orthorhombic VZr2TiN4 [Cmmm, no. 65] by r2SCAN meta-GGA (remark: doubtful) → total magnetic moment per atom 0.19 Bohr magnetons per atom
cubic Co2ZnSn [Fm-3m, no. 225], +0.8% (110) biaxial strain by rMGGAC (remark: doubtful: the run may have ended in a false, metastable or unconverged electronic or spin state) → total magnetic moment per atom 0.37 Bohr magnetons per atom
cubic ordered VGe0.25Sn0.75 [P-43m, no. 215] by AM05 (remark: not the ground state) → total magnetic moment per atom 0.86 Bohr magnetons per atom
monoclinic LiLa2RuO6 [C2/m, no. 12] by DFT (PBEsol) (remark: not the ground state) → total magnetic moment per atom 0.30 Bohr magnetons per atom
tetragonal Sc2NbVSi2 [P-4m2, no. 115] by DFT (PBEsol) (remark: doubtful) → total magnetic moment per atom 0.06 Bohr magnetons per atom
Heusler TiCo2Ge by r2SCAN+SOC → total magnetic moment per atom 0.50 Bohr magnetons per atom [experimental value: net moment 0.497 μB/atom (roughly, at 2 K, by SQUID magnetometry, on a polycrystal)]
FePd2Cu [Fmmm] by optB86b-vdW → total magnetic moment per atom 0.94 Bohr magnetons per atom
tetragonal FePt2Ni [P4/mmm, no. 123], -2.25% strain applied along the [001] axis by DFT-LDA → total magnetic moment per atom 1.14 Bohr magnetons per atom
orthorhombic PtPdNi2 [Cmmm, no. 65] by DFT (PBEsol) → total magnetic moment per atom 0.54 Bohr magnetons per atom
Mn2CuGe [P4/mmm] by N12 → total magnetic moment per atom 1.22 Bohr magnetons per atom
tetragonal VRh2Sn [I4/mmm, no. 139] by WC → total magnetic moment per atom 0.34 Bohr magnetons per atom
tetragonal TiRhNi2 [I4/mmm, no. 139], at p = 4.5 GPa by r2SCAN-L → total magnetic moment per atom 0.23 Bohr magnetons per atom
cubic MnCoPtAl [F-43m, no. 216] by PBEsol+SOC → total magnetic moment per atom 1.24 Bohr magnetons per atom
tetragonal MnAl2Te4 [I-42m, no. 121], sheared by +1.12% between the [001] and [110] axes by DFT (PBEsol) → total magnetic moment per atom 0.00 Bohr magnetons per atom
tetragonal Ti2CuIn [P4/mmm, no. 123] by DFT (PBEsol) (remark: doubtful) → total magnetic moment per atom 0.11 Bohr magnetons per atom
tetragonal Co4Al3Ge [P4/mmm, no. 123], -1% (001) biaxial strain by DFT (PBEsol) → total magnetic moment per atom 0.15 Bohr magnetons per atom